{"compound": "Bi4TeSe3", "space_group": "R-3m", "method": "GFN1-xTB (tight binding)", "volume per atom [Å3/atom]": 25.9}
{"compound": "BaSr2O3", "space_group": "P-3m1", "system": "-2% uniaxial strain along [0001]", "method": "rigid-ion Morse (force field)", "volume per atom [Å3/atom]": 18.1}
{"compound": "HgGa2S4 (mercury thiogallate)", "space_group": "Ama2", "lab value": "HgGa2S4 (I-4): volume 22.21 Å³/atom (diffraction)", "method": "SevenNet-l3i5 (machine-learned potential)", "volume per atom [Å3/atom]": 23.8}
{"compound": "BiHg2Cl", "space_group": "R3m", "system": "P = 0.5 GPa", "method": "DFT-PBE", "volume per atom [Å3/atom]": 37.1}
{"compound": "AuCr2RuO4", "space_group": "C2/m", "method": "DFT-PBE", "remark": "not the ground state", "volume per atom [Å3/atom]": 11.7}
{"compound": "2H-tungsten diselenide", "system": "under biaxial strain of -0.8% in the (0001) plane", "lab value": "unstrained WSe2 (P63/mmc): volume 20.26 Å³/atom (diffraction)", "method": "DFT (LDA)", "volume per atom [Å3/atom]": 19.2}
{"compound": "Ti3ZrSi3Ge", "space_group": "Pm", "system": "under biaxial strain of +2.4% in the (001) plane", "method": "DFT-r2SCAN", "volume per atom [Å3/atom]": 16.3}
{"compound": "rutile GeO2", "space_group": "P42/mnm", "lab value": "volume 9.20 Å³/atom (diffraction)", "method": "DFT-PBEsol", "volume per atom [Å3/atom]": 9.4}
{"compound": "Sb2O5 (antimony(V) oxide)", "space_group": "P2_1/c", "lab value": "Sb2O5 (C2/c): volume 11.37 Å³/atom (diffraction)", "method": "DFT-PBEsol", "volume per atom [Å3/atom]": 11.5}
{"compound": "TiO2 (titania)", "space_group": "Fd-3m", "system": "P = 1.5 GPa", "lab value": "TiO2 (P42/mnm) at ambient pressure: volume 10.41 Å³/atom (diffraction)", "method": "DFT-PBE", "volume per atom [Å3/atom]": 24.3}
{"compound": "SnO2 (stannic oxide)", "space_group": "P4_2/nmc", "lab value": "SnO2 (P42/mnm): volume 11.97 Å³/atom (diffraction)", "method": "DFT-r2SCAN", "volume per atom [Å3/atom]": 11.4}
{"compound": "InGa2AlO6", "space_group": "Cm", "system": "-1.6% biaxial strain in the (001) plane", "method": "DFT-PBEsol", "volume per atom [Å3/atom]": 11.0}
{"compound": "HgZnTe2", "space_group": "P-4m2", "system": "-3% biaxial strain in the (110) plane", "method": "Stillinger-Weber (force field)", "volume per atom [Å3/atom]": 30.2}
{"compound": "Pd4Eu3Ge2Si2", "space_group": "Immm", "method": "PBE+U", "volume per atom [Å3/atom]": 21.5}
{"compound": "Sn2TiZrSe8", "space_group": "P2/m", "method": "DFT (LDA)", "volume per atom [Å3/atom]": 23.5}
{"compound": "SnC (tin carbide)", "space_group": "P6_3mc", "system": "P = 12 GPa", "method": "PET-OMat-S (machine-learned potential)", "volume per atom [Å3/atom]": 15.1}
{"compound": "Ti2PbSiO6", "space_group": "P4mm", "method": "DFT-PBEsol", "volume per atom [Å3/atom]": 13.2}
{"compound": "RbKDy2S4", "space_group": "C2/m", "system": "-1% biaxial strain in the (001) plane", "method": "DFT-PBE", "volume per atom [Å3/atom]": 26.7}
{"compound": "ordered Mg0.5Zn0.5O", "space_group": "P3m1", "system": "uniaxial strain ∥ [0001]: +1%", "method": "PET-OMat-S+D3(BJ) (machine-learned potential)", "volume per atom [Å3/atom]": 12.1}
{"compound": "CoSO4", "space_group": "Cmcm", "system": "at 4.5 GPa", "lab value": "CoSO4 (Pnma) at ambient pressure: volume 11.45 Å³/atom (diffraction)", "method": "DFT-r2SCAN", "volume per atom [Å3/atom]": 10.5}
{"compound": "ordered AlAs0.5Sb0.5", "space_group": "R3m", "system": "under biaxial strain of +0.5% in the (0001) plane", "method": "DFT-PBEsol", "volume per atom [Å3/atom]": 26.2}
{"compound": "ordered MnSe0.25Te0.75", "space_group": "P-6m2", "method": "DFT-PBEsol", "remark": "not the ground state", "volume per atom [Å3/atom]": 19.8}
{"compound": "Sn5CdSe6", "space_group": "Cmm2", "method": "rVV10", "volume per atom [Å3/atom]": 28.9}
{"compound": "CuAl2", "space_group": "P-3m1", "system": "under biaxial strain of +2% in the (0001) plane", "lab value": "unstrained CuAl2 (I4/mcm): volume 14.96 Å³/atom (diffraction)", "method": "DFT-r2SCAN", "volume per atom [Å3/atom]": 14.7}
{"compound": "Sn2LaNaO6", "space_group": "Imm2", "method": "DFT-r2SCAN", "volume per atom [Å3/atom]": 12.9}
{"compound": "Pb2ZnO3", "space_group": "C2/m", "method": "DFT-r2SCAN", "volume per atom [Å3/atom]": 19.6}
{"compound": "Mo3Fe3Ga2", "space_group": "R-3m", "method": "MACE-MPA-0 (machine-learned potential)", "volume per atom [Å3/atom]": 13.6}
{"compound": "TiP2S6", "space_group": "Fdd2", "lab value": "volume 24.13 Å³/atom (diffraction)", "method": "DFT-PBE", "volume per atom [Å3/atom]": 28.0}
{"compound": "NbTiSr2O6", "space_group": "I4/m", "system": "under biaxial strain of -1.5% in the (001) plane", "method": "AM05", "volume per atom [Å3/atom]": 12.2}
{"compound": "Ti2AlO4", "space_group": "Fd-3m", "system": "at 12 GPa", "method": "PET-OMat-S (machine-learned potential)", "volume per atom [Å3/atom]": 9.9}
{"compound": "ZrW3S4Se4", "space_group": "P-6m2", "system": "under biaxial strain of +2.4% in the (0001) plane", "method": "PBE+D3(BJ)", "volume per atom [Å3/atom]": 20.2}
{"compound": "smithsonite (ZnCO3)", "space_group": "R-3c", "lab value": "volume 9.39 Å³/atom (diffraction)", "method": "DFT (LDA)", "volume per atom [Å3/atom]": 9.0}